| Crystal | Space group | Case | lab value | Method | Remark | Result |
|---|---|---|---|---|---|---|
| AlInCu$_2$O$_4$ | R$\bar{3}$m | (11$\bar{2}$0)-oriented surface, 4.6-Å-thick slab | - | DFT (PBE) | - | valence band maximum below the vacuum level 4.5 eV |
| In$_3$AlN$_4$ | P3m1 | - | - | PET-MAD-S 1.6 (machine-learned potential) | - | average volume per atom 14 Å³/atom |
| TeS$_3$ | Im$\bar{3}$m | (111)-oriented surface, 9.6-Å-thick slab | - | DFT (PBE) | - | γ$_{surf}$ -0.2 J/m2 |
| D03 Fe3Ga | Fm-3m | (110) surface, 6.0 Å film | - | DFT (r2SCAN) | - | density of states N(E) averaged over approximately E$_F$ ± 0.2 eV 0.668 states/eV per atom; spin polarization P close to the Fermi level -35.62 %; maximum site-projected spin moment 2.807 μB |
| Ga2Al3P4As | Cm | neutral Ga vacancy (site 1 of 2), 30-atom cell | - | DFT (PBEsol) | - | mean radial shift ⟨Δr⟩ of the defect's first neighbours (negative if inward) -0.120 Å; maximum displacement of a host atom from its unrelaxed position 0.130 Å |
| SnTaS$_2$ | P6$_3$/mmc | neutral tantalum interstitial (Ta$_{\mathrm{i}}$), 32-site supercell, all Δμ = 0 relative to the elemental phases | - | PW91 | doubtful: it includes the strain energy of another functional's geometry | ΔE$_f$ 2.0 eV |
| aluminum sulfide | R$\bar{3}$c | (0001)-oriented surface, 10.9-Å-thick slab | - | hybrid DFT (HSE06) | - | valence band maximum below the vacuum level 7.6 eV |
| Mo$_4$S$_3$Se$_5$ | P3m1 | molybdenum-site scandium (Sc$_{\mathrm{Mo}}$) (site 2 of 4), 1 out of 12 | - | r2SCAN+D3(BJ) | - | unit cell dimension a 3.291 Å; lattice parameter c 25.30 Å; mean dopant–neighbour distance over the 6 closest atoms 2.585 Å; atomic volume change ΔΩ/Ω$_0$ 1.561 % |
| ZrSi3O8 | P3 | neutral O vacancy (site 3 of 4), 36-atom cell, from the pure elements | - | DFT (PBE) | doubtful: it includes the strain energy of another functional's geometry | ΔE$_f$ 4.5 eV |
| HgTe | F-43m | - | longitudinal speed of sound 2.76 km/s (298 K), Debye temperature 147.5 K | PBEsol+D3(BJ) | - | isotropic aggregate V$_P$ 2.828 km/s; transverse acoustic velocity v$_T$ in polycrystalline form 1.281 km/s; Θ$_D$ (elastic) 133.7 K |
| BiSb$_3$Te$_6$ | Pm | - | Bi0.5Sb1.5Te3 (alloy, R-3m): bulk modulus 43.7 GPa (initial sample before powdering, 4 mass% excess Te, ultrasonic) | PET-OMat-S+D3(BJ) (machine-learned potential) | - | bulk modulus 30 GPa |
| MgZnSSe | P3m1 | Te substituting for Se, 1 in 9 | - | MACE-MPA-0+D3(BJ) (machine-learned potential) | - | substitution energy E$_{sub}$ 0.8 eV |
| Co3Ni2Cu3Al8 | Pmm2 | - | - | SCAN | - | density of states N(E) averaged over approximately E$_F$ ± 0.4 eV 0.315 states/eV per atom; spin polarization P close to the Fermi level 1.08 %; maximum site-projected spin moment 0.791 μB |
| Au$_3$Co | Pm$\bar{3}$m | - | - | DFT (PBEsol) | not the ground state; doubtful | density of states N(E) averaged over approximately E$_F$ ± 0.4 eV 1.293 states/eV per atom; spin polarization P close to the Fermi level -75.38 % |
| orthorhombic zinc silicon nitride | - | - | a = 5.246, b = 6.28, c = 5.022 Å (powder XRD, on the paper's own axes) | DFT (PBE) | - | unit cell dimension a 5.282 Å; lattice constant b 6.305 Å; lattice parameter c 5.069 Å |
| BiSi$_2$TaO$_8$ | I$\bar{4}$m2 | - | - | DFT (PBE) | - | E$_{form}$ -2.3 eV per atom |
| AlIn$_2$P$_3$ | P3m1 | neutral phosphorus-on-aluminum antisite defect (P$_{\mathrm{Al}}$), 24-site supercell, all Δμ = 0 relative to the elemental phases | - | DFT (PBEsol) | - | ΔE$_f$ 2.5 eV |
| tin | Imma | - | - | DFT (PBEsol) | - | density of states N(E) averaged over approximately E$_F$ ± 0.2 eV 0.495 states/eV per atom; ⟨v$_F$⟩ 12.39 10⁵ m/s |
| SnSiO4 | C2221 | - | - | DFT (PBEsol) | - | lowest q = 0 optical phonon frequency ν$_{opt}$ (minus sign if imaginary) 62.14 cm⁻¹; ε$_∞$ (isotropic average) 2.818 |
| CdInAlO4 | R3m | (11-20) surface, 6.6 Å film | - | PBE+D3 | - | electron affinity χ 4.7 eV |
| ZrHf$_4$N$_5$ | Immm | - | - | DFT (PBE) | - | density of states N(E) averaged over approximately E$_F$ ± 0.2 eV 0.297 states/eV per atom |
| Al1 Ga1 In2 O6 | P-6m2 | - | - | DFT (r2SCAN) | doubtful: it includes the strain energy of another functional's geometry | E$_{form}$ -2.2 eV per atom |
| w-indium nitride | - | neutral indium interstitial (In$_{\mathrm{i}}$), supercell size: 36 atoms, chemical potential limit: In-rich | - | DFT (PBEsol) | - | ΔE$_f$ 5.8 eV |
| rutile GeO2 | P42/mnm | (101) surface, 7.2 Å film | - | DFT-LDA | - | average nearest-neighbour interatomic distance 1.827 Å; height difference between the highest and lowest nuclei in the film 6.375 Å; minimum interatomic distance 1.776 Å |
| MnCoAs$_2$ | Pmn2$_1$ | - | - | DFT (PBE) | - | unit cell dimension a 3.458 Å; lattice constant b 5.383 Å; lattice parameter c 5.976 Å; theoretical density 7.874 g cm⁻³; average nearest-neighbour interatomic distance 2.345 Å; minimum interatomic distance 2.337 Å |
| CaBaF$_4$ | R$\bar{3}$m | barium-site lutetium (Lu$_{\mathrm{Ba}}$), 1 out of 4 | - | DFT (PBE) | - | calculated maximum bandgap in the neighbourhood of the Fermi energy 5.237 eV; calculated ε(lowest unoccupied) − ε(highest occupied) 0.129 eV |
| CdBrCl | Pmm2 | - | - | SevenNet-l3i5+D3(BJ) (machine-learned potential) | - | ΔE$_{mix}$ vs. P$\bar{4}$m2 CdCl$_2$ and P$\bar{4}$m2 CdBr$_2$ 2.363 meV atom⁻¹ |
| Hf2GeSiO8 | I-4 | - | - | DFT (PBE) | - | unit cell dimension a 4.841 Å; lattice parameter c 10.59 Å |
| Bi$_2$Sb$_2$SeS$_3$Te$_2$ | - | neutral sulfur-on-antimony antisite defect (S$_{\mathrm{Sb}}$) (3-fold site) in a sheet, 20-atom host supercell | - | WC | doubtful | work function Φ 5.5 eV |
| Ni$_2$Pd | P$\bar{3}$m1 | - | - | DFT (PBEsol) | - | calculated VBM–CBM gap 0.0 eV |
| zinc-blende GaAs | F-43m | neutral Ga vacancy, 32-atom cell, As-rich | - | DFT (PBEsol) | - | ΔE$_f$ 2.7 eV |
| Sn4S5Se3 | Pm | - | SnS1.25Se0.75 (alloy, P-3m1): optical gap 1.71 eV (300 K, piezoreflectance) | DFT (r2SCAN) | - | calculated maximum bandgap in the neighbourhood of the Fermi energy 0.725 eV; calculated ε(lowest unoccupied) − ε(highest occupied) 0.725 eV |